Q: What does DFT (PBE) give for Sr2MoNbO6 (space group P4/mmm)?
A: The N(E) within ~0.2 eV of E_F is 0.228 states/eV per atom.

Task: estimate the WC result for Pt₄TiSi₃ (space group Pm, #6).
Answer: mean atomic volume 15 Å3/atom

Q: What does SevenNet-0 (machine-learned potential) give for Sn₃CdSe₄ (space group C2/m, #12) (remark: doubtful: it includes the strain energy of another functional's geometry)?
A: The E_form is -0.4 eV/atom.

Q: What does DFT (PBEsol) give for niobium monocarbide (space group F-43m, #216)?
A: The elastic constant C44 is 75.08 GPa, the Poisson's ratio (Voigt–Reuss–Hill average) is 0.357, the longitudinal sound velocity v_l (polycrystalline) is 7.025 km/s, the S-wave velocity of the polycrystalline material is 3.313 km/s and the θ_D^el is 462.6 K.
Experiment gives NbC (Fm-3m) a Poisson's ratio of 0.22 (298 K) and a Debye temperature of 761 K (calorimetric, per gram-atom of alloy, low-temperature heat capacity).

Task: estimate the RPBE result for L10 MnPd (space group P4/mmm, #123) (remark: not the ground state).
Answer: N(E) within ~0.2 eV of E_F 0.395 states/eV per atom, average electron speed at the Fermi level 6.108 10⁵ m/s, spin polarization near the Fermi level -35.49 % and maximum local spin moment 3.992 μB
Experiment gives MnPd (CuAuI type, P4/mmm) an ordered moment of 4.4 μB (for Mn, 298 K, neutron diffraction).

Task: estimate the DFT (PBEsol) result for CdHg3Te4 (space group Cm).
Answer: E_form -0.2 eV/atom

Q: What does GFN1-xTB (tight binding) give for alpha-silicon nitride (+0.5% biaxial strain in the (11-20) plane) (remark: doubtful)?
A: The hole effective mass (harmonic mean over directions) is 2.502 mₑ.

Q: What does MACE-MPA-0 (machine-learned potential) give for AuAlS₂ (space group C2/m, #12) (remark: without LO-TO splitting)?
A: The top zone-centre optical mode is 374 cm-1.

Task: estimate the DFT (PBE) result for WMo2 (space group P-3m1).
Answer: N(E) within ~0.2 eV of E_F 0.552 states/eV per atom and average electron speed at the Fermi level 7.647 10⁵ m/s

Task: estimate the DFT (LDA) result for CoFePt₂Ni₄ (space group Pmmm, #47) (-0.8% biaxial strain in the (001) plane).
Answer: N(E) within ~0.2 eV of E_F 1.362 states/eV per atom, spin polarization near the Fermi level -57.79 %, maximum local spin moment 2.698 μB, strain energy 1.622 meV per atom and mean in-plane stress σ_∥ (positive = tensile) -2.546 GPa

Task: estimate the DFT (PBEsol) result for magnesium metagermanate (space group R32, #155) (+2.4% biaxial strain in the (0001) plane).
Answer: strain energy 12.61 meV per atom and mean in-plane stress σ_∥ (positive = tensile) 8.772 GPa

Q: What does DFT (PBEsol) give for ordered Sn₀.₅Ge₀.₅O₂ (space group F-43m, #216)?
A: The mean atomic volume is 25 Å3/atom.

Task: estimate the DFT (r2SCAN) result for Cd₅ZnSSe₅ (space group Cm, #8) (-1.2% uniaxial strain along [010]).
Answer: conduction-band effective mass 0.11 mₑ

Q: What does MACE-MPA-0 (machine-learned potential) give for Co₃Ni₂Si₁₀ (space group C2/m, #12) (+1.5% uniaxial strain along [010])?
A: The mean atomic volume is 13 Å3/atom.

Q: What does PBE+U give for CsFeNiF₅ (space group Imma, #74)?
A: The magnetization M is 0.2 Bohr magnetons per atom.

Q: What does DFT (PBEsol) give for AuCo₄In₃ (space group P-6m2, #187) (at 5 GPa)?
A: The mean atomic volume is 16 Å3/atom.

Q: What does WC give for Fe₂CoPtB₂ (space group Cm, #8) (remark: doubtful: it includes the strain energy of another functional's geometry)?
A: The E_form is -0.2 eV/atom.

Q: What does DFT (PBE) give for magnesium metasilicate (space group C2/m, #12) (+4.5% biaxial strain in the (001) plane, other dimensions held)?
A: The conduction-band effective mass is 0.42 mₑ.

Task: estimate the PBE0 result for Pb₃ZrTi₂O₉ (space group Pmm2, #25) (+1.6% biaxial strain in the (001) plane).
Answer: calculated E_g 4.2 eV

Q: What does DFT (PBE) give for MoCr₂₂C₆ (space group Fm-3m, #225)?
A: The maximum local spin moment is 0.000 μB.

Task: estimate the PET-MAD-S 1.6+D3(BJ) (machine-learned potential) result for ordered InP₀.₅As₀.₅ (space group P-4m2, #115).
Answer: mean atomic volume 27 Å3/atom

Task: estimate the DFT (PBE) result for zinc indium selenide (space group I-4, #82) (-1% biaxial strain in the (001) plane) (remark: without LO-TO splitting).
Answer: top zone-centre optical mode 205 cm-1

Q: What does PET-OMat-S (machine-learned potential) give for La₃Ru₈B₆ (space group Fmmm, #69) (+3.6% shear strain between [100] and [001])?
A: The strain energy is 4.325 meV per atom and the σ_shear is 2.685 GPa.

Q: What does DFT (PBEsol) give for V3Mn3Sn2 (space group P-6m2)?
A: The magnetization M is 0.4 Bohr magnetons per atom.

Q: What does revPBE give for Ta2O5 (space group Cmmm) (+0.75% biaxial strain in the (001) plane)?
A: The mean atomic volume is 14 Å3/atom.
As measured, unstrained Ta2O5 (Pmmm) has a volume of 12.73 Å³/atom (diffraction).

Task: estimate the GFN1-xTB (tight binding) result for GaB₅N₄As₂ (space group P3m1, #156) (at 8 GPa).
Answer: mean atomic volume 10 Å3/atom

Q: What does DFT (r2SCAN) give for stannite Cu₂HgGeS₄ (space group I-42m, #121) (-1% biaxial strain in the (001) plane)?
A: The strain perpendicular to the (001) plane is 1.317 %.

Q: What does GFN1-xTB (tight binding) give for ordered Ga₀.₅Al₀.₅As (space group P3m1, #156) (+3.6% biaxial strain in the (0001) plane, other dimensions held)?
A: The strain energy is 23.90 meV per atom and the mean in-plane stress σ_∥ (positive = tensile) is 4.216 GPa.

Task: estimate the PW91 result for wurtzite indium nitride (remark: doubtful).
Answer: elastic constant C44 47.37 GPa, Poisson's ratio (Voigt–Reuss–Hill average) 0.312, Vickers hardness (empirical model) 8.114 GPa, longitudinal sound velocity v_l (polycrystalline) 5.416 km/s, S-wave velocity of the polycrystalline material 2.829 km/s and θ_D^el 374.5 K
Experimentally, it has a Vickers hardness of 11.2 GPa and a Debye temperature of 660 K (calorimetric, fit over narrow temperature range, heat capacity Debye fit). Experimentally, InN (P63mc) has a C44 of 55 GPa (film, grazing-incidence inelastic x-ray scattering).

Task: estimate the DFT (PBE) result for Ga₂AlSb₃ (space group Imm2, #44) (+1.2% biaxial strain in the (001) plane).
Answer: unit-cell edge length a 4.458 Å, b-axis length 13.36 Å, unit cell dimension c 6.144 Å, calculated density 4.828 g/cm^3, average nearest-neighbor distance 2.703 Å and minimum distance from Ga to its nearest neighbors 2.701 Å

Task: estimate the PBE+D3 result for LiGaGe-type lithium zinc antimonide.
Answer: calculated smallest direct gap 0.439 eV

Q: What does DFT (PBE) give for PbTiO₂S (space group P4/mmm, #123)?
A: The calculated smallest direct gap is 0.273 eV.